Computed values

VMo$_8$ (I4/mmm), neutral vacant Mo site (next to 8 Mo), 27-atom supercell by r2SCAN meta-GGA => density of states within about 0.4 eV of the Fermi level 0.663 states/eV per atom
HfIrCoIn (F-43m) by DFT (PBEsol) => density of states within about 0.4 eV of the Fermi level 0.467 states/eV per atom, spin polarisation near the Fermi level 22.72 %, largest spin moment on one atom 0.966 μB
ZrTi$_3$N$_4$ (Pmmm), Hf substitutional on Ti (site 1 of 2), 1-in-12 replacement by vdW-DF2 => density of states within about 0.4 eV of the Fermi level 0.420 states/eV per atom
La$_3$YAu$_4$Ge$_4$ (C2/m) by HSE06 hybrid DFT => density of states within about 0.4 eV of the Fermi level 0.345 states/eV per atom
V$_3$W$_3$N$_4$ (P4mm), neutral vacant N site (site 3 of 4), 40-atom supercell by DFT-LDA => density of states within about 0.4 eV of the Fermi level 0.519 states/eV per atom
Pd$_3$Au$_{12}$In (P4/mmm), neutral interstitial Au, 32-atom supercell by HSE06 hybrid DFT => density of states within about 0.4 eV of the Fermi level 0.234 states/eV per atom
Sc$_2$IrInO$_8$ (Cmmm), neutral antisite Ir on the Sc sublattice, 24-atom supercell by HSE06 hybrid DFT => density of states within about 0.4 eV of the Fermi level 0.227 states/eV per atom
Ta$_2$CS$_2$, neutral vacant C site in a sheet, 35-atom supercell by DFT (PBEsol) => density of states within about 0.4 eV of the Fermi level 0.325 states/eV per atom
Nb$_3$MoN$_4$ (P-6m2) by DFT (PBEsol) => density of states within about 0.4 eV of the Fermi level 0.339 states/eV per atom
GaB$_3$N$_2$P$_2$ (Cm) by r2SCAN meta-GGA => density of states within about 0.4 eV of the Fermi level 0.105 states/eV per atom
Cr$_2$Co$_3$Ni$_3$ (Pmmm), Fe substitutional on Ni (next to 6 Co, 4 Cr and 2 Ni), 1-in-12 replacement by DFT (PBEsol) (remark: doubtful) => density of states within about 0.4 eV of the Fermi level 1.153 states/eV per atom, spin polarisation near the Fermi level 61.77 %, net spin moment of the cell 3.098 μB, largest spin moment on one atom 1.768 μB
TiPo (11-20) surface (P6$_3$/mmc), t$_{film}$ = 3.7 Å by r2SCAN+D3(BJ)+SOC => density of states within about 0.4 eV of the Fermi level 1.930 states/eV per atom
UReB$_3$ (P6$_3$/mmc), Sc substitutional on U, 1-in-12 replacement by HSE06 hybrid DFT (remark: doubtful) => density of states within about 0.4 eV of the Fermi level 0.294 states/eV per atom
Pt$_2$CuAl (P4/mmm), Mn substitutional on Cu, dopant: Mn, 25% by DFT (PBEsol) => density of states within about 0.4 eV of the Fermi level 0.266 states/eV per atom, spin polarisation near the Fermi level -18.54 %, net spin moment of the cell 4.125 μB, largest spin moment on one atom 3.591 μB
W2Ni5Pt (Fmmm), close pair by DFT (PBEsol) => density of states within about 0.4 eV of the Fermi level 0.409 states/eV per atom, interaction energy of the pair (negative for attraction) 0.282 eV
La$_3$AuAl$_3$Si$_2$ (P31m), neutral antisite La on the Al sublattice, 27-atom supercell by r2SCAN meta-GGA => density of states within about 0.4 eV of the Fermi level 0.514 states/eV per atom
Y$_8$SiSe$_3$S$_4$ (R-3m), Te substitutional on Se, 1-in-6 replacement by r2SCAN meta-GGA => density of states within about 0.4 eV of the Fermi level 0.360 states/eV per atom
TbFe4Al8 intermetallic (I4/mmm), neutral H at an interstitial site, supercell of 26 atoms by HLE17 => density of states within about 0.4 eV of the Fermi level 0.605 states/eV per atom, spin polarisation near the Fermi level -52.10 %, net spin moment of the cell 25.95 μB, largest spin moment on one atom 5.298 μB
Ta$_2$V$_3$Sn (P6$_3$/mmc), Ga substitutional on Sn, dopant: Ga, 25% by HSEsol => density of states within about 0.4 eV of the Fermi level 0.825 states/eV per atom
MgPt$_2$Si$_2$ (C2/m), neutral C in an interstitial position, 30-atom supercell by r2SCAN+SOC => density of states within about 0.4 eV of the Fermi level 0.253 states/eV per atom
Cu$_4$O$_3$ (I4$_1$/amd) by DFT (PBEsol) => density of states within about 0.4 eV of the Fermi level 0.443 states/eV per atom, spin polarisation near the Fermi level 3.53 %, largest spin moment on one atom 0.261 μB [experiment: ordered moment = 0.46 μB (single crystal, for Cu, single-crystal neutron diffraction)]
PtPb$_2$ (I4/mcm), Bi substitutional on Pb, 1-in-16 replacement by DFT (PBEsol) => density of states within about 0.4 eV of the Fermi level 0.474 states/eV per atom
Ca$_3$Cu$_2$Ga$_9$ (C2/m), neutral vacant Ga site (8-fold site), 28-atom supercell by r2SCAN+D3(BJ) => density of states within about 0.4 eV of the Fermi level 0.282 states/eV per atom
CoAlSi (F-43m), Ir substitutional on Co, 1-in-8 replacement by r2SCAN meta-GGA => density of states within about 0.4 eV of the Fermi level 0.602 states/eV per atom